DFT results

Compound	Case	Method	Remark	Electron affinity [eV]	lab value
Rh2O3(II)-type gallium sesquioxide	(1 0 0)-oriented surface, 14.7 Å slab	r2SCAN+D3(BJ)	doubtful: the cell isn't fully relaxed	3.79	Ga2O3 (C2/m): electron affinity 4 eV (single crystal, (100) face, photoemission spectroscopy)